Within PBE, AgZnF3 (Cmcm) (at 16 GPa) is found to have a mean atomic volume of 11.2 Å³ per atom. Experimentally, AgZnF3 (Pm-3m) at ambient pressure has a volume of 11.77 Å³/atom (diffraction).